Ag2Cu7 [P-31m], neutral Ag vacancy, 27-atom cell, Ag-rich
functional: DFT-HSE06
remark: doubtful: it includes the strain energy of another functional's geometry
E_form: 0.1 eV

Br4I3Cl [Imm2, #44]
functional: r²SCAN+D3(BJ)
conduction-band effective mass: 0.86 m_0

sodium lithium copper fluoride NaLiCuF6 [P312, #149], (11-20) face, 10.1 Å thick
functional: DFT-HSE06
remark: doubtful: it includes the strain energy of another functional's geometry
E_surf: 0.0 J/m^2

Cr3Si-type Nb3Si, point defect Ge(Si), substitution level 1/8
functional: DFT-PBEsol
DOS within ~0.4 eV of EF: 1.070 states/eV per atom

nickel zinc antimonide Ni12ZnSb3 [P4/mmm, #123]
functional: HSEsol
DOS within ~0.4 eV of EF: 0.367 states/eV per atom
Voigt–Reuss–Hill shear modulus: 90.88 GPa
Hill Young's modulus EH: 237.7 GPa
c11: 315.5 GPa
c12: 143.8 GPa
c13: 162.2 GPa

strontium palladium copper germanide SrPdCuGe2 [I-4m2, #119]
functional: DFT (LDA)
calculated band gap: 0.0 eV

Nb-Rh-Zn compound Nb2Rh3Zn [P4/mmm, #123], (110) face, 6.1 Å thick
functional: DFT-PBEsol
DOS within ~0.2 eV of EF: 0.847 states/eV per atom

Ni2GeO4 [Fd-3m]
functional: PBEsol+U
calculated maximum gap around the Fermi energy: 2.417 eV
calculated HOMO-LUMO energy gap ΔEHL: 2.417 eV

ScOF [Pnma, #62], point defect P(O), substitution level 1/16
functional: AM05
remark: doubtful: it includes the strain energy of another functional's geometry
ΔE_sub: 8.9 eV

copper zinc oxide Cu2ZnO4 [R3m, #160]
functional: DFT-r2SCAN
DOS within ~0.4 eV of EF: 0.648 states/eV per atom

CoPTe [Pca21, #29]
functional: TM
calculated minimum direct band gap: 0.680 eV

Hf2Mo4CN5 [C2, #5], point defect C(N)^0 (site 2 of 3), 36 atoms per supercell, pure elements as reference
functional: DFT-PBEsol
E_form: 1.5 eV

SrCu2O3 [Cmmm], F substituting for O (3-fold site), 16.7% F
functional: DFT-PBEsol
DOS within ~0.4 eV of EF: 0.320 states/eV per atom

Ca-Mg-Cu compound CaMg6Cu6 [P6/mmm, #191]
functional: DFT-r2SCAN
DOS within ~0.4 eV of EF: 0.400 states/eV per atom

TaPt3Se6Te2 [P3m1, #156]
functional: r²SCAN+rVV10
DOS within ~0.4 eV of EF: 0.343 states/eV per atom

niobium platinum germanide NbPtGe [Pnma, #62], (010) face, 5.9 Å thick
functional: DFT-HSE06
calculated band gap: 0.0 eV
experiment: bulk NbPtGe (Pnma): band gap = 0 eV (metallic, no gap)